First-principles data

rVV10 gives a neutral missing tungsten atom (Va_W) in VMoW₂Te₈ (Imm2) (24-atom cell) a mean outward shift of the defect site's first shell of neighbours of -0.066 Å and a largest shift of a host atom of 0.164 Å.
DFT-LDA predicts that YScInN3 (Pmmn) (remark: doubtful: it includes the strain energy of another functional's geometry) has a formation energy of -1.48 eV/atom.
r2SCAN meta-GGA predicts that oxygen replacing nitrogen (O_N) (next to 3 Hf, 1 Sc and 2 Zr) in ZrHf₂ScN₄ (P2/m) (1 in 16) has a density of states within about 0.4 eV of the Fermi level of 0.276 states/eV per atom.
SCAN gives Cr₄MnMgSe₈ (F4̄3m) a theoretical widest gap near the Fermi level of 0.959 eV and a theoretical gap between filled and empty levels of 0.959 eV.
rVV10 predicts that BiCu₄Ag₂AsSe₈ (Amm2) has a volume of 25.0 Å³/atom.
DFT-LDA gives Ga₂Ti₅N₃ (R3̄m) a density of states within about 0.4 eV of the Fermi level of 0.473 states/eV per atom.
DFT (PBEsol) predicts that rock-salt uranium monoantimonide has a volume of 28.3 Å³/atom. Measurements on USb (Fm-3m) find a volume of 29.66 Å³/atom (diffraction).
DFT (PBEsol) gives a neutral missing aluminum atom (v_Al) in Al₂NiRu₄Ti (R3̄m) (32-atom cell, from the pure elements) a formation energy of 4.77 eV.
DFT (PBEsol) predicts that sulfur replacing boron (S_B) in AlB2-type vanadium diboride (1 in 16) has a substitution energy of 5.31 eV.
DFT (PBEsol) predicts that Au6In2Bi3Sb (Pm) has a volume of 23.7 Å³/atom.
r2SCAN+rVV10 gives the (11-20) surface of Ti4C2GeSn (P-6m2) (7.8 Å film) a density of states within about 0.2 eV of the Fermi level of 0.502 states/eV per atom.
HSE06 hybrid DFT predicts that zinc replacing cadmium (Zn_Cd) in CdMgGe₂P₄ (I4̄) (1 in 5) has a theoretical widest gap near the Fermi level of 2.157 eV and a theoretical gap between filled and empty levels of 2.157 eV.